DFT results

rock salt SnS | RPBE | K$_0$: 50 GPa [experimental value: SnS (Pnma): bulk modulus = 38.68 GPa (polycrystal, 97% dense, ultrasonic speeds)]
orthorhombic Ni$_4$Pt$_2$FeMn (Pmm2) | PET-OMat-S (machine-learned potential) | K$_0$: 180 GPa
orthorhombic TiSiTaC$_3$ (C222$_1$) | PET-OMAD-S (machine-learned potential) | K$_0$: 193 GPa
orthorhombic Ni$_2$PtPd (Cmmm) | MACE-MPA-0 (machine-learned potential) | K$_0$: 202 GPa
monoclinic PdPt$_3$Ge$_2$Si$_2$ (Pm) | PET-OMat-S (machine-learned potential) | K$_0$: 152 GPa
cubic BiAg$_3$ (Pm-3m) | SevenNet-l3i5 (machine-learned potential) | K$_0$: 64 GPa
wurtzite BeS | PBE+D2 | K$_0$: 99 GPa [experimental value: BeS (F-43m): bulk modulus = 105 GPa]
cubic ordered In$_{0.75}$Ga$_{0.25}$P (P-43m), fixed In$_3$GaAs$_4$ cell | PBE | K$_0$: 34 GPa
hexagonal SnNaP (P6$_3$mc) | RPBE | K$_0$: 24 GPa
cubic As$_2$Sn$_2$O$_7$ (Fd-3m) | MACE-MPA-0 (machine-learned potential) | K$_0$: 153 GPa
PbSrNb2O6 (P4/mmm) | SevenNet-0 (machine-learned potential) | K$_0$: 169 GPa
rhombohedral AlGa$_2$InO$_6$ (R3) | MACE-MPA-0+D3(BJ) (machine-learned potential) | K$_0$: 193 GPa
NbBi (I41md) | PBE | K$_0$: 109 GPa
tetragonal BaLi$_2$RbSe$_4$ (I4mm) | PET-OMat-S (machine-learned potential) | K$_0$: 30 GPa
Ge2Ta2O7 (Fd-3m) | MACE-MPA-0 (machine-learned potential) | K$_0$: 147 GPa
rhombohedral ordered Ta$_{0.5}$Nb$_{0.5}$As (R-3m) | PET-OMAD-S (machine-learned potential) | K$_0$: 160 GPa
orthorhombic SnGe$_2$SiO$_8$ (Immm) | SevenNet-0 (machine-learned potential) | K$_0$: 197 GPa
hexagonal Sn$_2$CuIn (P-6m2) | PET-OMat-S (machine-learned potential) | K$_0$: 55 GPa
cubic perovskite CsGeCl$_3$ | PET-OMat-S (machine-learned potential) | K$_0$: 27 GPa
trigonal ordered InSe$_{0.75}$S$_{0.25}$ (P3m1) | MACE-MPA-0+D3(BJ) (machine-learned potential) | K$_0$: 32 GPa
PtPdSi (F-43m) | SevenNet-l3i5 (machine-learned potential) | K$_0$: 206 GPa
tetragonal GaSr$_2$SbO$_6$ (P4/mmm) | MACE-MPA-0 (machine-learned potential) | K$_0$: 138 GPa
monoclinic PbGe$_2$Si$_3$N$_8$ (Pm) | MACE-MPA-0 (machine-learned potential) | K$_0$: 131 GPa
Ni3Pd (R-3m) | MACE-MPA-0 (machine-learned potential) | K$_0$: 201 GPa
AgGeF6 (P-1) | LDA (remark: doubtful) | K$_0$: 57 GPa
orthorhombic CdCaAsI (Pmm2) | PBEsol | K$_0$: 24 GPa
delafossite InAgO$_2$ | PET-OMat-S (machine-learned potential) | K$_0$: 106 GPa
cubic PbAg (Pm-3m) | r2SCAN | K$_0$: 61 GPa
tetragonal Zr$_2$CaSrO$_6$ (P4mm) | rigid-ion Morse (force field) (remark: doubtful) | K$_0$: 184 GPa
TiSiC2 (P63mc) | PBEsol | K$_0$: 188 GPa
double perovskite Cs2AgInBr6 (Fm-3m) | PBEsol | K$_0$: 29 GPa
ZnO (P42/mnm) | PBEsol+D3 | K$_0$: 141 GPa [experimental value: ZnO (4-coordinated): bulk modulus = 142.6 GPa]